Computed values

compound  symmetry  case  functional  volume [Å³/atom]  measured
HgGaSeI  P3m1  -  HSE06+D3  30.1  -
Zr<sub>2</sub>N  I4<sub>1</sub>/amd  +3% biaxial strain parallel to (001)  PET-OMat-S (machine-learned potential)  17.1  -
K2Li4LaAcAs4  C2/m  -  PET-OMat-S+D3(BJ) (machine-learned potential)  23.6  -
BaNiS<sub>3</sub>  P6<sub>3</sub>/mmc  -  PBEsol  20.5  -
Ni2PdS4  Cmmm  at 6 GPa  r2SCAN  14.7  -
Sr2FeO2F2  I4/mmm  -  PBEsol  14.1  -
Ca<sub>3</sub>GeO  Imma  +2.25% biaxial strain parallel to (001)  r2SCAN+D3(BJ)  21.2  unstrained Ca3GeO (Pm-3m): volume = 21.14 Å³/atom (diffraction)
Hf<sub>2</sub>CuAl  Amm2  -  PET-OMAD-S (machine-learned potential)  17.6  -